[HSE] ThGe (Fm3̄m): computed fundamental gap including spin–orbit effects = 0.00 eV
[r²SCAN+rVV10] SnSb (I4mm): computed fundamental gap including spin–orbit effects = 0.00 eV [observed: SnSb (alloy, R-3m): band gap = 0 eV (metallic, no gap)]
[HSE] Sr₂C₂I (P1̄): computed fundamental gap including spin–orbit effects = 0.00 eV
[r²SCAN] VCo₂Pt₆ (C2/m): computed fundamental gap including spin–orbit effects = 0.00 eV
[r²SCAN] HfTi₂AuN (P4/mmm): computed fundamental gap including spin–orbit effects = 0.00 eV
[GW (G₀W₀@r²SCAN)] NiCr₂O₄ (Ima2): computed fundamental gap including spin–orbit effects = 2.32 eV, renormalisation factor Z at the valence-band maximum = 0.69, quasiparticle renormalization factor Z at the CBM = 0.64 [observed: NiCr2O4 (spinel, Fd-3m): optical gap = 1.8 eV (ceramic, 298 K, UV-Vis absorption)]
[r²SCAN] Hf₆MnAu₂ (Pmc2₁): computed fundamental gap including spin–orbit effects = 0.00 eV
[r²SCAN+rVV10] Bi₃OSe₃ (P6₃/m): computed fundamental gap including spin–orbit effects = 0.00 eV
[HSE] Ag₂SnSb (C2/m): computed fundamental gap including spin–orbit effects = 0.00 eV
[HSE] InMo3S3 (P63/m): computed fundamental gap including spin–orbit effects = 0.00 eV
[r²SCAN] BaFeAm₂S₅ (I4/mcm): computed fundamental gap including spin–orbit effects = 0.00 eV
[r²SCAN] Mg₂Sb (C2/m): computed fundamental gap including spin–orbit effects = 0.00 eV